Simulation summary

## barium aluminum tantalate (Ba₂AlTaO₆) (Fm3̄m)
PBEsol results
Poisson's ratio from the Hill-averaged bulk and shear moduli: 0.252
polycrystalline longitudinal sound velocity: 6.417 km/s
transverse wave speed c_T in a polycrystalline solid: 3.697 km/s
Debye temperature derived from elastic moduli: 526.4 K

## YLaCu (Cmcm)
HSE06 results
average volume per atom: 28.6 Å³/atom

## 1T-hafnium(IV) selenide
M08-SO results
computed E_gap: 3.36 eV
lab value: band gap = 1.13 eV

## WRu₂Cu (Cmcm)
PBEsol results
ρ(300 K): 47.7 μΩ cm

## tricalcium tungstate (Ca₃WO₆) (C2/m), [100] axis strained by +3%, remaining dimensions unchanged
r2SCAN results
strain-induced change in total energy: 8.110 meV atom⁻¹
stress along the uniaxial loading direction (positive for tension): 6.403 GPa

## CoAu3 (P4/mmm)
optB86b-vdW+SOC results
remark: not the ground state
magnetic moment per atom: 0.45 μ_B/atom

## BaAl₂Se₂Te₂ (Cccm)
PBEsol results
wavenumber of the lowest-lying optical phonon at the Brillouin zone centre (negative if imaginary): 26.81 cm⁻¹
average electronic part of the relative permittivity: 6.362
zero-frequency electronic refractive index (directional average): 2.522

## In3AlSb4 (Amm2)
LDA results
average volume per atom: 32.3 Å³/atom

## InGa5Sb4As2 (P1)
HSE06 results
computed direct gap E_g,dir: 0.417 eV
reciprocal of the direction-averaged inverse hole effective mass: 0.072 m0

## Pt₃Cu₂ (R3̄m)
AM05 results
enthalpy of formation: -0.10 eV atom⁻¹

## ZrSnPtTe₆ (Cm)
rVV10 results
remark: without LO-TO splitting
highest Γ-point phonon frequency: 208 cm⁻¹

## CdHgZn₂Se₄ (P3m1), under +4.5% shear between [112̄0] and [11̄00]
HSE06 results
computed direct gap E_g,dir: 0.971 eV
strain-induced change in total energy: 3.153 meV atom⁻¹
shearing stress: 0.856 GPa

## Sr2GeSe3 (P-3m1)
PET-OMat-S (machine-learned potential) results
Voigt–Reuss–Hill shear modulus: 27.81 GPa
Young's modulus E in the Hill approximation: 69.10 GPa
single-crystal elastic constant C11: 76.98 GPa
single-crystal elastic constant C12: 22.13 GPa
single-crystal elastic constant C13: 32.20 GPa
single-crystal elastic constant C33: 76.26 GPa

## RhCo₄ (R3̄m)
PBEsol results
magnetic moment per atom: 1.44 μ_B/atom

## ilmenite-type ZnSiO3 (R-3), at 10 GPa
PET-OMat-S (machine-learned potential) results
average volume per atom: 8.9 Å³/atom
lab value: ZnSiO3 (C2/c) at ambient pressure: volume = 11.05 Å³/atom (diffraction)

## PNO2F6 (Cmmm), at 1 GPa
SevenNet-0+D3(BJ) (machine-learned potential) results
wavenumber of the lowest-lying optical phonon at the Brillouin zone centre (negative if imaginary): 27.84 cm⁻¹